(10-10)-oriented hexagonal Ti$_{3}$Sn surface, 10.1 Å thick film
functional: r2SCAN
D(E) averaged from about 0.2 eV below to about 0.2 eV above E$_{F}$: 1.354 states/eV per atom

(0 1 0)-oriented monoclinic Sr$_{2}$Pd$_{2}$Zn$_{3}$ surface (space group #12), 10.3 Å thick film
functional: r2SCAN
D(E) averaged from about 0.2 eV below to about 0.2 eV above E$_{F}$: 0.421 states/eV per atom

orthorhombic Pd$_{3}$CuGa$_{2}$ (space group #72)
functional: r2SCAN
theoretical electronic band gap: 0.00 eV

ScZnCrO4 (space group Imma), neutral Zn-on-Cr antisite, 28-atom cell, from the pure elements
functional: PBEsol
defect formation enthalpy ΔH$_{f}$: 1.80 eV

monoclinic As$_{2}$S$_{2}$Se (space group #14), ultrathin sheet, 1 monolayer
functional: r²SCAN+D3(BJ)
E$_{vac}$ − E$_{VBM}$: 5.87 eV

Sr3Pd3Si (space group P-1), neutral Sr vacancy (next to 5 Pd and 3 Si), 28-atom cell
functional: PBEsol
D(E) averaged from about 0.4 eV below to about 0.4 eV above E$_{F}$: 0.460 states/eV per atom

CsRbMn2Br6 (space group P-6m2)
functional: PBEsol
remark: not the ground state
conduction-band effective mass: 1.30 m_e

(1 0 0)-oriented tetragonal Co$_{2}$AgCu surface (space group #139), 8.9 Å thick film
functional: HISS
remark: doubtful
D(E) averaged from about 0.2 eV below to about 0.2 eV above E$_{F}$: 0.214 states/eV per atom
spin polarization around the Fermi energy: 11.06 %

tetragonal Pt$_{9}$Pd$_{2}$Zn (space group #123), neutral vacancy on the zinc sublattice, 48-atom cell, chemical potentials of the pure elements
functional: BEEF-vdW
remark: doubtful: it includes the strain energy of another functional's geometry
defect formation enthalpy ΔH$_{f}$: 1.81 eV

tetragonal IrIn$_{3}$ (space group #136)
functional: BEEF-vdW
D(E) averaged from about 0.4 eV below to about 0.4 eV above E$_{F}$: 0.323 states/eV per atom

La3NiSi3 (space group Imm2), (010) surface, 6.5 Å film
functional: r2SCAN
D(E) averaged from about 0.2 eV below to about 0.2 eV above E$_{F}$: 1.158 states/eV per atom

(11-20)-oriented rhombohedral InGaO$_{2}$ surface (space group #166), 6.0 Å thick film
functional: HISS
theoretical minimum direct energy gap: 0.353 eV

(11-20)-oriented hexagonal Zr$_{4}$AsN$_{2}$S surface (space group #187), 5.1 Å thick film
functional: vdW-DF2
D(E) averaged from about 0.2 eV below to about 0.2 eV above E$_{F}$: 0.399 states/eV per atom

(0 1 0)-oriented monoclinic VAu surface (space group #11), 4.1 Å thick film
functional: WC
theoretical electronic band gap: 0.00 eV

orthorhombic GeSe (space group #44)
functional: HSE06
theoretical minimum direct energy gap: 1.574 eV
experiment: GeSe (Pnma): smallest direct gap 1.15 eV (single crystal, room-temperature absorption)

rhombohedral La$_{3}$P$_{2}$ (space group #166)
functional: r2SCAN
volume: 32.6 Å³ per atom

Al3BN2P2 (space group P3m1), neutral B-on-Al antisite (site 2 of 3), 32-atom cell
functional: r2SCAN
D(E) averaged from about 0.4 eV below to about 0.4 eV above E$_{F}$: 0.069 states/eV per atom

(1 0 0)-oriented tetragonal RbNaSe surface (space group #129), 7.2 Å thick film
functional: PBEsol
theoretical minimum direct energy gap: 1.600 eV

AuCoO2 (space group R-3m), (11-20) surface, 12.9 Å film
functional: PET-OMat-S (machine-learned potential)
surface energy: 1.01 J m⁻²

NbV6Mo2 (space group C2/m), (001) surface, 8.7 Å film
functional: HSE06
theoretical electronic band gap: 0.00 eV

hexagonal ZrRu$_{6}$P$_{4}$ (space group #187), neutral vacancy on the phosphorus sublattice (6-fold site), 33-atom cell, chemical potentials of the pure elements
functional: N12
remark: doubtful: it includes the strain energy of another functional's geometry
defect formation enthalpy ΔH$_{f}$: 4.83 eV

rhombohedral Mg$_{2}$HfGeO$_{6}$ (space group #146)
functional: HSE06
volumetric mass density: 6.277 g/cm^3
nearest-neighbor distance averaged over all atoms: 1.949 Å
lattice constant a: 5.123 Å
c-axis lattice parameter: 13.82 Å
mean Ge–neighbor distance (6 nearest neighbors): 1.919 Å
mean Hf–neighbor distance (6 nearest neighbors): 2.078 Å

monoclinic Cs$_{2}$ScInO$_{4}$ (space group #10)
functional: SevenNet-l3i5 (machine-learned potential)
volume: 17.0 Å³ per atom

monoclinic V$_{6}$B$_{3}$C (space group #12)
functional: PBEsol
volume: 10.1 Å³ per atom

cubic Ti$_{3}$TlC (space group #221)
functional: HSE06
D(E) averaged from about 0.4 eV below to about 0.4 eV above E$_{F}$: 0.528 states/eV per atom
shear modulus (VRH average): 92.42 GPa
Young's modulus E in the Hill approximation: 233.9 GPa
second-order elastic constant C$_{11}$: 317.2 GPa
second-order elastic constant C$_{12}$: 90.83 GPa
second-order elastic constant C$_{44}$: 80.68 GPa

tetragonal AuAg$_{2}$In (space group #139)
functional: MS0
D(E) averaged from about 0.4 eV below to about 0.4 eV above E$_{F}$: 0.286 states/eV per atom

Au4In (space group C2/m), neutral N interstitial, 30-atom cell
functional: HSE06
D(E) averaged from about 0.4 eV below to about 0.4 eV above E$_{F}$: 0.244 states/eV per atom

Sb$_{2}$Se$_{3}$, ultrathin sheet
functional: HLE17
E$_{vac}$ − E$_{VBM}$: 6.32 eV

Ba3Sc2NbO9 (space group P-3m1), neutral Sc vacancy, 30-atom cell, from the pure elements
functional: SevenNet-l3i5 (machine-learned potential)
defect formation enthalpy ΔH$_{f}$: 12.97 eV

FePt2 (space group I4/mmm), (001) surface, 22.6 Å film
functional: MACE-MPA-0 (machine-learned potential)
surface energy: 1.51 J m⁻²

Ca2RhPdSn4 (space group Amm2), neutral Sn-on-Pd antisite, 32-atom cell, from the pure elements
functional: PBEsol
defect formation enthalpy ΔH$_{f}$: 2.02 eV

AgCuZnGeTe4 (space group I-4)
functional: r2SCAN
formation energy: -0.21 eV atom⁻¹